Within r2SCAN, PdSrBaSi3 (space group Fmmm) is found to have a formation energy of -0.66 eV per atom.
Pd2PtBi (space group Pmma) was studied in r2SCAN, where its permittivity at 633 nm (ε1) equals -6.3 and its permittivity at 633 nm (ε2) equals 28.
CuPdIrMg3Y3 (space group P-6) was studied in r2SCAN, where its states at Fermi level with spin-orbit coupling equals 0.72 per eV per atom.
GaCo4Ti3 (space group R-3m) was studied in r2SCAN, where its plasma frequency equals 2.38 eV, its rms Fermi velocity equals 3.16 ×10⁵ m/s, its resistivity times mean free path equals 29.0 ×10⁻¹⁶ Ω m², its lowest plasma frequency equals 2.29 eV, its highest plasma frequency equals 2.57 eV and its resistivity times mean free path along best axis equals 25.2 ×10⁻¹⁶ Ω m².
Within HSE06, EuKFr2Br6 (space group Fm-3m) is found to have a computed least direct gap of 1.82 eV.
Mg2Pd3Sn3 (space group P63/mcm) was studied in r2SCAN, where its quadrupole coupling size (Pd) equals 52.9 MHz, its highest NQR line (Pd) equals 15.9 MHz, its field gradient Vzz (Sn) equals 17.8 ×10²¹ V/m² and its field gradient's asymmetry (Sn) equals 0.57.
Within r2SCAN+U shifted to the HSE06 gap, CuMn5(PO4)4 (space group P21) is found to have a computed onset above band gap of 0.18 eV, an onset of direct absorption at 10 per μm of 6.92 eV, a direct absorption at 589 nm of 0.00 per μm and an efficiency of an ideal solar cell 0.5 μm thick by direct absorption of 15.5 %.
In2ZnPt2RhZr3 (space group Amm2) was studied in r2SCAN, where its field gradient Vzz (Rh) equals 8.43 ×10²¹ V/m², its field gradient's asymmetry (Rh) equals 0.45, its field gradient Vzz (Zn) equals -1.56 ×10²¹ V/m², its field gradient's asymmetry (Zn) equals 0.53, its quadrupole coupling size (Zn) equals 4.60 MHz and its highest NQR line (Zn) equals 1.31 MHz.
Within r2SCAN shifted to the HSE06 gap, PtCaBaO3 (space group C2/m) is found to have a refractive index at long wavelengths of 2.30, an electronic permittivity of 5.31, a refractive index at 589 nm of 2.46, a birefringence at long wavelengths of 0.174, a birefringence at 589 nm of 0.232 and an onset of direct absorption at 1 per μm of 2.78 eV.
Within r2SCAN, Ni2EuSi2 (space group I4/mmm) is found to have a permittivity at 633 nm (ε1) of -2.6 and a permittivity at 633 nm (ε2) of 8.1.
BiInY (space group I4/mmm) was studied in r2SCAN+rVV10, where its reflectance (450 nm) equals 50 %, its reflectance (550 nm) equals 51 %, its reflectance (633 nm) equals 60 % and its reflectance (650 nm) equals 60 %.
Within r2SCAN, Bi2Ba3O6 (space group I4/mmm) is found to have a distance to the next valence band of 1.40 eV.
Within r2SCAN+U, Rb3CoO3 (space group P63/m) is found to have an effective density of valence states at 300 K of 2e+21 per cm³, a distance to the next valence band of its spin of 0.00 eV and a distance to the valence top of the other spin of 0.64 eV.
C20H12Br2N2 (space group P-1) was studied in r2SCAN+rVV10, where its formation energy equals 0.06 eV per atom.
Within r2SCAN, SnCd2Rb3F9 (space group P-3m1) is found to have an electron density of states mass of 0.51 m_e, an effective density of conduction states at 300 K of 9.1e+18 per cm³, a distance to the next conduction band of 1.82 eV, a hole mass of 1.6 m_e, a hole density of states mass of 2.5 m_e and an effective density of valence states at 300 K of 9.9e+19 per cm³.
Within r2SCAN+rVV10, IrKRb2Br6 (space group Fm-3m) is found to have a mean electron effective mass of 0.72 electron masses.
argentojarosite (AgFe3S2O14H6) was studied in r2SCAN+U, where its volume equals 9.9 Å³ per atom. Measurements on AgFe3S2O14H6 (R-3m) find a volume of 9.84 Å³/atom (183 K, diffraction).
Within r2SCAN+rVV10, C49H26 (space group P1) is found to have a mean Bader basin volume (C) of 10.9 Å³ and a mean Bader basin volume (H) of 6.9 Å³.
Within r2SCAN+rVV10, Ba4SbAsO (space group Cmcm) is found to have a volume of 34.3 Å³ per atom.
Within r2SCAN, Sn3MnCu2S8 (space group R-3m) is found to have a sizes of spin moments (with spin-orbit coupling, Mn) of 4.30 μB.
VMnLi2F6 (space group R3) was studied in r2SCAN+U, where its energy above hull equals 23 meV/atom and its density equals 3.53 g/cm³.
Within r2SCAN, Al4Mg2Ca3 (space group C2/m) is found to have an elastic constant (C44) of 36.3 GPa, an elastic constant (C55) of 32.0 GPa, an elastic constant (C66) of 45.3 GPa, an elastic constant (C15) of -9.8 GPa, an elastic constant (C25) of -1.2 GPa and an elastic constant (C35) of -11.1 GPa.
Within r2SCAN+rVV10, C12H16N2NiO8 (space group P-1) is found to have a computed least direct gap of 2.47 eV.
Within r2SCAN+rVV10, BaSbAs (space group Amm2) is found to have a states at Fermi level with spin-orbit coupling of 0.28 per eV per atom.